Computed values

With r2SCAN shifted to the HSE06 gap, we obtain for Al5LiS8 (space group F-43m, cubic) a n∞ of 2.33, an electronic dielectric constant of 5.45, an index of refraction n for 589 nm light of 2.42, an Abbe number Vd of 23, a direct optical absorption onset E_onset at 1 μm⁻¹ of 3.86 eV and a calculated blueshift of the absorption onset from the bandgap of 0.71 eV.

With r2SCAN shifted to the HSE06 gap, we obtain for Hf2PrLiN4 (space group Cmcm, orthorhombic) a n∞ of 2.88, an electronic dielectric constant of 8.28, an index of refraction n for 589 nm light of 3.18, a Δn(λ → ∞) of 0.252, a birefringence at 589 nm of 0.751 and a direct optical absorption onset E_onset at 1 μm⁻¹ of 1.56 eV.

Calculations on Na3Li3HgBr8 (space group R-3m) with r2SCAN+rVV10 shifted to the HSE06 gap yield a n∞ of 1.86, an electronic dielectric constant of 3.45, an index of refraction n for 589 nm light of 1.91, a Δn(λ → ∞) of 0.020, a birefringence at 589 nm of 0.026 and an Abbe number Vd of 22.

Calculations on Sb3SeBr7 (space group P3m1, trigonal) with r2SCAN+rVV10 shifted to the HSE06 gap yield a n∞ of 2.59, an electronic dielectric constant of 6.73, an index of refraction n for 589 nm light of 2.88, a Δn(λ → ∞) of 0.107, a birefringence at 589 nm of 0.154 and a direct optical absorption onset E_onset at 1 μm⁻¹ of 2.64 eV.

Calculations on LiYMg2S4 (space group P2/m) with r2SCAN shifted to the HSE06 gap yield a n∞ of 2.29, an electronic dielectric constant of 5.22, an index of refraction n for 589 nm light of 2.38, a Δn(λ → ∞) of 0.051, a birefringence at 589 nm of 0.060 and a direct optical absorption onset E_onset at 1 μm⁻¹ of 4.06 eV.

Calculations on CaBa2F8 (space group Cm, monoclinic) with r2SCAN shifted to the HSE06 gap yield a n∞ of 1.68, an electronic dielectric constant of 2.82, an index of refraction n for 589 nm light of 1.76, a Δn(λ → ∞) of 0.457, a birefringence at 589 nm of 0.617 and a direct optical absorption onset E_onset at 1 μm⁻¹ of 3.13 eV.

With r2SCAN+rVV10 shifted to the HSE06 gap, we obtain for SbI5Cl6 (space group P-1) a n∞ of 2.21, an electronic dielectric constant of 4.89, an index of refraction n for 589 nm light of 2.47, a Δn(λ → ∞) of 0.688, a birefringence at 589 nm of 0.934 and a direct optical absorption onset E_onset at 1 μm⁻¹ of 2.03 eV.

Calculations on C19H30I2N5Rh (space group P1, triclinic) with r2SCAN+rVV10 shifted to the HSE06 gap yield a n∞ of 1.79, an electronic dielectric constant of 3.19, an index of refraction n for 589 nm light of 1.83, a Δn(λ → ∞) of 0.066, a birefringence at 589 nm of 0.066 and an Abbe number Vd of 27.

With r2SCAN+rVV10 shifted to the HSE06 gap, we obtain for KRb2H3 (space group Immm, orthorhombic) a n∞ of 1.61, an electronic dielectric constant of 2.58, an index of refraction n for 589 nm light of 1.66, a Δn(λ → ∞) of 0.001, a birefringence at 589 nm of 0.001 and an Abbe number Vd of 17.

Calculations on ZnCaSrSbAs (space group Cmc21, orthorhombic) with r2SCAN+rVV10 shifted to the HSE06 gap yield a n∞ of 3.05, an electronic dielectric constant of 9.28, an index of refraction n for 589 nm light of 3.86, a Δn(λ → ∞) of 0.226, a birefringence at 589 nm of 0.420 and a direct optical absorption onset E_onset at 1 μm⁻¹ of 1.84 eV.

Calculations on NbBiRa2O6 (space group R-3, rhombohedral) with r2SCAN shifted to the HSE06 gap yield a n∞ of 2.25, an electronic dielectric constant of 5.08, an index of refraction n for 589 nm light of 2.34, a Δn(λ → ∞) of 0.003, a birefringence at 589 nm of 0.002 and an Abbe number Vd of 19.

Calculations on BaTiS3 (space group P21/m) with r2SCAN+rVV10 shifted to the HSE06 gap yield a n∞ of 2.65, an electronic dielectric constant of 7.00, an index of refraction n for 589 nm light of 3.24, a Δn(λ → ∞) of 0.351, a birefringence at 589 nm of 1.230 and a direct optical absorption onset E_onset at 1 μm⁻¹ of 1.97 eV. In the lab, BaTiS3 (P63/mmc) shows a refractive index of 2.61 (in the basal plane, polarised FTIR with ellipsometry). In the lab, BaTiS3 (hexagonal, P63cm) shows a size of the birefringence of 0.76 (single crystal, maximum value).

Calculations on LiRbTeI6 (space group P312, trigonal) with r2SCAN shifted to the HSE06 gap + spin-orbit coupling yield a n∞ of 2.43, an electronic dielectric constant of 5.92, an index of refraction n for 589 nm light of 3.24, a Δn(λ → ∞) of 0.098, a birefringence at 589 nm of 0.451 and a direct optical absorption onset E_onset at 1 μm⁻¹ of 2.11 eV.

Calculations on CaNb2O11P2 (space group C2/c, monoclinic) with r2SCAN shifted to the HSE06 gap yield a n∞ of 1.92, an electronic dielectric constant of 3.67, an index of refraction n for 589 nm light of 1.97, a Δn(λ → ∞) of 0.037, a birefringence at 589 nm of 0.048 and an Abbe number Vd of 23.

Calculations on La3BSe6 (space group Cmc21, orthorhombic) with r2SCAN+rVV10 shifted to the HSE06 gap yield a n∞ of 2.58, an electronic dielectric constant of 6.67, an index of refraction n for 589 nm light of 2.81, a Δn(λ → ∞) of 0.070, a birefringence at 589 nm of 0.108 and a direct optical absorption onset E_onset at 1 μm⁻¹ of 2.59 eV.

With r2SCAN+rVV10 shifted to the HSE06 gap, we obtain for AlSr3Na3P4 (space group P63mc, hexagonal) a n∞ of 2.56, an electronic dielectric constant of 6.53, an index of refraction n for 589 nm light of 2.91, a Δn(λ → ∞) of 0.011, a birefringence at 589 nm of 0.004 and a direct optical absorption onset E_onset at 1 μm⁻¹ of 1.99 eV.

Calculations on MoSrF5 (space group C2/c, monoclinic) with r2SCAN+U shifted to the HSE06 gap yield a n∞ of 1.50, an electronic dielectric constant of 2.25, an index of refraction n for 589 nm light of 1.51, a Δn(λ → ∞) of 0.027, a birefringence at 589 nm of 0.027 and an Abbe number Vd of 57.

With r2SCAN+rVV10 shifted to the HSE06 gap, we obtain for CsC3N3Se3 (space group C2/c, monoclinic) a n∞ of 2.23, an electronic dielectric constant of 4.96, an index of refraction n for 589 nm light of 2.65, a Δn(λ → ∞) of 0.969, a birefringence at 589 nm of 1.824 and a direct optical absorption onset E_onset at 1 μm⁻¹ of 2.39 eV.

Calculations on Cs5ClF4 (space group C2/m, monoclinic) with r2SCAN+rVV10 shifted to the HSE06 gap yield a n∞ of 1.56, an electronic dielectric constant of 2.45, an index of refraction n for 589 nm light of 1.58, a Δn(λ → ∞) of 0.006, a birefringence at 589 nm of 0.006 and an Abbe number Vd of 63.

With r2SCAN shifted to the HSE06 gap, we obtain for Au2La4O9 (space group Pbcn, orthorhombic) a n∞ of 2.15, an electronic dielectric constant of 4.62, an index of refraction n for 589 nm light of 2.21, a Δn(λ → ∞) of 0.196, a birefringence at 589 nm of 0.229 and an Abbe number Vd of 25.

With r2SCAN+rVV10 shifted to the HSE06 gap, we obtain for Tl2MnGaSe4 (space group I-4) a n∞ of 3.52, an electronic dielectric constant of 12.4, an index of refraction n for 589 nm light of 3.00, a Δn(λ → ∞) of 0.783, a birefringence at 589 nm of 0.315 and a direct optical absorption onset E_onset at 1 μm⁻¹ of 0.80 eV.

Calculations on WSn3Pb4O13 (space group R3m, rhombohedral) with r2SCAN shifted to the HSE06 gap yield a n∞ of 2.32, an electronic dielectric constant of 5.37, an index of refraction n for 589 nm light of 2.44, a Δn(λ → ∞) of 0.059, a birefringence at 589 nm of 0.083 and a direct optical absorption onset E_onset at 1 μm⁻¹ of 3.05 eV.

With r2SCAN+U+rVV10 shifted to the HSE06 gap, we obtain for bismuth manganese oxynitrate (space group P312, trigonal) a n∞ of 2.40, an electronic dielectric constant of 5.78, an index of refraction n for 589 nm light of 2.57, a Δn(λ → ∞) of 0.138, a birefringence at 589 nm of 0.152 and a direct optical absorption onset E_onset at 1 μm⁻¹ of 2.63 eV.

Calculations on C4H10Cl2NOP (space group P21/c, monoclinic) with r2SCAN+rVV10 shifted to the HSE06 gap yield a n∞ of 1.61, an electronic dielectric constant of 2.60, an index of refraction n for 589 nm light of 1.63, a Δn(λ → ∞) of 0.040, a birefringence at 589 nm of 0.043 and an Abbe number Vd of 57.